DFT results

Q: What does r2SCAN+U give for Mn4Be3Si3O12Te (P-43n)?
A: The volume is 13 Å³ per atom.

Task: estimate the r2SCAN result for SrO (P63/mmc).
Answer: volume 20 Å³ per atom
Measurements on SrO (Fm-3m) find a volume of 14.99 Å³/atom (diffraction).

Task: estimate the r2SCAN+rVV10 result for C10H12N2O5 (P2_1).
Answer: volume 8 Å³ per atom

Q: What does r2SCAN give for AlPdNiMg (F-43m)?
A: The volume is 14 Å³ per atom.

Q: What does r2SCAN give for AlNb2Hf (P4/mmm)?
A: The volume is 18 Å³ per atom.

Q: What does r2SCAN+U give for Ti2OF5 (P3_221)?
A: The volume is 14 Å³ per atom.

Task: estimate the r2SCAN result for BiPd6Ba2 (C2/m).
Answer: volume 22 Å³ per atom

Q: What does r2SCAN+rVV10 give for AcKRb2Cl6 (P2_1/c)?
A: The volume is 35 Å³ per atom.

Q: What does r2SCAN give for AuTi4SiN2 (P-6m2)?
A: The volume is 13 Å³ per atom.

Q: What does r2SCAN give for SnRhBa4 (C2/c)?
A: The volume is 40 Å³ per atom.

Task: estimate the r2SCAN result for UCe2As2N2 (C2/m).
Answer: volume 21 Å³ per atom

Task: estimate the r2SCAN result for Al2Au4Ag3 (C2/m).
Answer: volume 17 Å³ per atom

Task: estimate the r2SCAN result for PtCa2Ba (Cmcm).
Answer: volume 35 Å³ per atom

Q: What does r2SCAN give for MoTa5 (C2/m)?
A: The volume is 18 Å³ per atom.

Task: estimate the r2SCAN result for AuBe5-type Ni5Zr.
Answer: volume 12 Å³ per atom

Q: What does r2SCAN+rVV10 give for CuYKBr6 (C2)?
A: The volume is 32 Å³ per atom.

Task: estimate the r2SCAN result for ScMgAu2 (Fm-3m).
Answer: volume 18 Å³ per atom

Q: What does r2SCAN give for AuSbS (P2_13)?
A: The volume is 23 Å³ per atom.

Task: estimate the r2SCAN result for Ir3CoY2P4 (P-4m2).
Answer: volume 16 Å³ per atom

Q: What does r2SCAN give for RuULiO6 (P-31c)?
A: The volume is 11 Å³ per atom.

Q: What does r2SCAN give for Ga5Ni6 (C2/m)?
A: The volume is 12 Å³ per atom.

Q: What does r2SCAN+U give for AlMnYO5 (Pbam)?
A: The volume is 11 Å³ per atom.

Task: estimate the r2SCAN+rVV10 result for Nd(NO3)3·6H2O (P-1).
Answer: volume 10 Å³ per atom

Q: What does r2SCAN+rVV10 give for KGdTeSe (R3m)?
A: The volume is 32 Å³ per atom.